We ran M06-2X on ordered Si0.5Ge2.5N4 (space group Pm) (under +5.4% shear between [001] and [010]) and found that its calculated bandgap energy is 7.5 eV.

When ordered CdSe0.5Te0.5 (space group P-4m2) (+2% uniaxial strain parallel to [100]) is calculated with Stillinger-Weber (force field), the elastic strain energy is 2.392 meV per atom and the uniaxial tensile stress (negative in compression) is 1.248 GPa.

We ran DFT (LDA) on NbHf2Se2Te4 (space group P3m1) (biaxially strained by +4.5% in the (0001) plane) and found that its DOS within ~0.2 eV of EF is 0.428 states/eV per atom.

Measurements on Ta3N5 (Cmcm) find a volume of 12.82 Å³/atom (diffraction). When anosovite-type tantalum(V) nitride is calculated with PET-OMAD-S (machine-learned potential), the cell volume per atom is 13 Å^3/atom.